DFT results

## orthorhombic GaAl2N3 [Imm2], +0.75% uniaxial strain along [001]
GLLB-SC results
calculated smallest valence-to-conduction band gap at the same k-point: 5.105 eV
experimental value: GaAl2N3 (alloy, P63mc): band gap = 4.87 eV (film, optical transmittance and reflectance)

## monoclinic YScIn2N4 [C2/m], +2.4% biaxial strain in the (001) plane
HSE06 results
calculated smallest valence-to-conduction band gap at the same k-point: 2.916 eV

## Cd3HgSTe3 [P3m1]
HSE06 results
calculated smallest valence-to-conduction band gap at the same k-point: 0.640 eV

## chalcopyrite MgGeP2, +2% biaxial strain in the (100) plane, other dimensions held
GGA-PBEsol results
calculated smallest valence-to-conduction band gap at the same k-point: 1.413 eV
experimental value: unstrained MgGeP2 (sphalerite, F-43m): band gap = 2.0 eV

## Ba2LaTaO6 [C2/m], -3% biaxial strain in the (001) plane, other dimensions held
MN12-SX results
calculated smallest valence-to-conduction band gap at the same k-point: 5.431 eV

## hexagonal NaAlPH [P63mc], at 7.5 GPa
GGA-PBEsol results
calculated smallest valence-to-conduction band gap at the same k-point: 2.872 eV

## polar orthorhombic HfO2 [Pca21], -0.5% uniaxial strain along [100]
HSE06 results
calculated smallest valence-to-conduction band gap at the same k-point: 6.341 eV
experimental value: unstrained HfO2 (monoclinic, P21/c): smallest direct gap = 5.61 eV (powder, 300 K, diffuse reflectance)

## trigonal ZnHfN2 [P3m1]
HSE06 results
calculated smallest valence-to-conduction band gap at the same k-point: 3.626 eV